AlInO6SnSr [No. 146], +1% biaxial strain in the (11-20) plane; r²SCAN; strain normal to the (11-20) plane -0.481 %
ordered Hg0.4Zn0.6S [No. 160], +2% uniaxial strain along [11-20]; HSE06; lattice constant a 3.956 Å; lattice constant c 48.92 Å; density 5.614 g/cm³; mean distance to the nearest neighbour 2.389 Å; shortest distance from S to its first shell of neighbours 2.336 Å; longest distance from S to its first shell of neighbours 2.532 Å
PdPtRh8 [No. 83]; r²SCAN; volume 14.0 Å³/atom
BIn3N4 [No. 215]; PET-OMat-S (machine-learned potential); energy of formation 0.01 eV/atom
ordered InP0.875As0.125 [No. 160]; r²SCAN; lowest optical phonon at the zone centre (negative if imaginary) 26.98 cm⁻¹; mean lattice thermal conductivity at 300 K 35.71 W/(m K); lattice thermal conductivity across the c axis at 300 K 37.14 W/(m K); lattice thermal conductivity along the c axis at 300 K 32.85 W/(m K); mean lattice thermal conductivity at 300 K with a single isotope of each element 35.89 W/(m K)
GaN, +1.2% uniaxial strain along [11-20]; evGW0@r2SCAN (remark: doubtful: the result may have an error that comes from the set-up or the analysis); theoretical band gap 3.31 eV; vs experiment: unstrained GaN (P63mc): band gap = 3.39 eV (300 K)
ordered WSe1.25S0.25Te0.5 [No. 1]; r2SCAN+D3(BJ); energy of formation -0.51 eV/atom
Au4Pd3 [I4/mmm]; EAM (force field); lowest optical phonon at the zone centre (negative if imaginary) 40.09 cm⁻¹
ordered Hf0.5Zr0.5VGe [No. 99]; r²SCAN; density of states within about 0.4 eV of the Fermi level 0.443 states/eV per atom; highest zone-centre vibration of the computed cell 318.9 cm⁻¹; energy of mixing from HfVGe and ZrVGe in the P4/nmm structure 1.004 meV/atom
CuSnO2 [P63/mmc]; PET-OMat-S (machine-learned potential); volume 13.4 Å³/atom
Ge2Ti [No. 180]; rSCAN; volume 15.7 Å³/atom; vs experiment: Ge2Ti (Fddd): volume = 15.97 Å³/atom (diffraction)
ordered Mg0.5Cd0.25Zn0.25S [No. 121]; PBEsol; elastic constant C13 54.86 GPa; elastic constant C33 76.71 GPa; elastic constant C44 30.02 GPa; Poisson's ratio (Hill average) 0.351; longitudinal speed of sound in a polycrystal 5.234 km/s; transverse speed of sound in a polycrystal 2.508 km/s
SmAg2In [I4/mmm]; SevenNet-l3i5 (machine-learned potential); shear modulus (Hill average) 14.31 GPa; Young's modulus (Hill average) 40.30 GPa; Poisson's ratio (Hill average) 0.407; longitudinal speed of sound in a polycrystal 3.204 km/s; transverse speed of sound in a polycrystal 1.266 km/s; elastic Debye temperature 151.6 K
Cu2LaMg2 [No. 139]; MS1 (remark: doubtful: the cell isn't fully relaxed); energy of formation -0.16 eV/atom
HfPdTaTi [No. 99]; r²SCAN; density of states within about 0.2 eV of the Fermi level 0.823 states/eV per atom; mean Fermi velocity 4.213 10⁵ m/s; Drude plasma energy (mean over directions) 5.198 eV; Drude plasma energy (in the basal plane) 5.816 eV; resistivity times mean free path, ρλ (mean over directions) 8.673 10⁻¹⁶ Ω m²; resistivity times mean free path, ρλ (in the basal plane) 7.152 10⁻¹⁶ Ω m²
Sc6CuAuIn4 [I4/mmm], -3% biaxial strain in the (001) plane; PBEsol; density of states within about 0.4 eV of the Fermi level 0.880 states/eV per atom; mean in-plane stress, positive in tension -2.111 GPa
ordered In0.6Ga0.4P0.4Sb0.6 [No. 5], +0.8% biaxial strain in the (010) plane; r²SCAN; lattice constant a 13.76 Å; lattice constant b 6.083 Å; lattice constant c 9.685 Å; density 5.253 g/cm³; mean distance to the nearest neighbour 2.523 Å; shortest distance from Sb to its first shell of neighbours 2.653 Å
ordered In0.25Ga0.75P0.75As0.25 [No. 160], -1.5% biaxial strain in the (0001) plane, other dimensions held; HSE06 (remark: without LO-TO splitting); top optical phonon 383 cm-1
zircon-type LuPO4 [I41/amd], +1.5% uniaxial strain along [001]; r²SCAN; volume 11.5 Å³/atom; vs experiment: unstrained LuPO4 (I41/amd): volume = 11.44 Å³/atom (298 K, diffraction)
ordered AgAlS0.5Se1.5 [No. 5]; LDA; bulk modulus 59 GPa
AlFeMnMo [No. 99], +1.2% biaxial strain in the (100) plane; r²SCAN (remark: without LO-TO splitting); top optical phonon 374 cm-1
Lu3Si2N3O4 [I-4m2]; MACE-MPA-0 (machine-learned potential); elastic constant C44 141.7 GPa; Poisson's ratio (Hill average) 0.280; longitudinal speed of sound in a polycrystal 6.494 km/s; transverse speed of sound in a polycrystal 3.589 km/s; elastic Debye temperature 547.0 K
KLiCdSe2 [I-4m2]; r²SCAN; hole mass (harmonic mean over directions) 0.599 m_e
AgBC4N4 [No. 215], +0.75% uniaxial strain along [111]; r²SCAN; lattice constant a 5.745 Å; density 1.951 g/cm³; mean distance to the nearest neighbour 1.302 Å; shortest distance from N to its first shell of neighbours 1.151 Å; longest distance from N to its first shell of neighbours 1.151 Å; mean transverse strain -0.331 %; vs experiment: unstrained AgBC4N4 (P-43m): a = 5.732 Å (single crystal, single-crystal X-ray diffraction); unstrained AgBC4N4 (cubic, P-43m): density = 1.964 g/cm³ (X-ray density)